Computed values

## B4N3Sb (Pmm2)
PBE+D3(BJ) results
volume: 13.5 Å³ per atom

## ordered Sc0.375Ga0.25Al0.375N (Cm)
GGA-PBE results
formation energy: -1.09 eV per atom

## TaNb2N3 (Amm2), +1% uniaxial strain along [100]
MACE-MPA-0 (machine-learned potential) results
energy relative to the unstrained cell: 1.464 meV/atom
uniaxial stress, positive in tension: 4.372 GPa

## La2ZrTiO7 (Cmc21)
LDA results
electron effective mass: 1.88 electron masses

## 1T-SnSSe
PET-OMat-S+D3(BJ) (machine-learned potential) results
shear modulus (Hill average): 19.98 GPa
Young's modulus (Hill average): 50.51 GPa
elastic constant C11: 112.0 GPa
elastic constant C12: 31.28 GPa
elastic constant C13: 15.63 GPa
elastic constant C33: 32.94 GPa

## CaAuAs (P63/mmc)
PET-OMat-S (machine-learned potential) results
volume: 23.0 Å³ per atom

## Pd3AgCuIn (P3m1)
GGA-PBEsol results
density: 11.03 g/cm³
mean distance to the nearest neighbour: 2.656 Å
lattice constant a: 4.406 Å
lattice constant c: 5.423 Å
mean distance from the Pd site to its first shell of neighbours: 2.837 Å

## GeSi5N8 (I-4)
GFN1-xTB (tight binding) results
remark: doubtful
hole mass (harmonic mean over directions): 2.351 m_e

## 2H-SiC (P63mc), +1.5% biaxial strain in the (0001) plane
CHGNet 0.3.0 (machine-learned potential) results
volume: 10.7 Å³ per atom
measured: unstrained SiC (P63mc): volume = 10.34 Å³/atom (diffraction)

## ordered W0.5Mo0.5 (R-3m)
GGA-PBE results
density of states within about 0.2 eV of the Fermi level: 0.806 states/eV per atom
energy relative to the P4/mmm structure: 391.4 meV/atom

## Mo2N (I41/amd), +2.4% biaxial strain in the (001) plane
GGA-PBEsol results
volume: 12.1 Å³ per atom
measured: unstrained Mo2N (I41/amd): volume = 11.76 Å³/atom (diffraction)

## AgCu5I6 (Pm), +1.5% uniaxial strain along [010], other dimensions held
PBE+D3+SOC results
hole mass (harmonic mean over directions): 0.398 m_e

## SnGeSi4O12 (C2), -1% biaxial strain in the (001) plane
GGA-PBE results
remark: doubtful
hole mass (harmonic mean over directions): 3.123 m_e

## WMoAl10 (P312), -1% biaxial strain in the (0001) plane
GGA-PBE results
strain normal to the (0001) plane: 0.420 %

## HfSnS2Se2, free-standing 2D crystal
GGA-PBE results
lattice constant a: 3.720 Å
lattice constant b: 6.606 Å
mean distance to the nearest neighbour: 2.590 Å
height between the outermost atoms: 3.088 Å
shortest distance from Sn to its first shell of neighbours: 2.620 Å
longest distance from Sn to its first shell of neighbours: 2.809 Å

## In5GaSb6 (C2/m), +1.2% shear strain between [010] and [001]
r²SCAN results
remark: doubtful
density of states within about 0.4 eV of the Fermi level: 0.514 states/eV per atom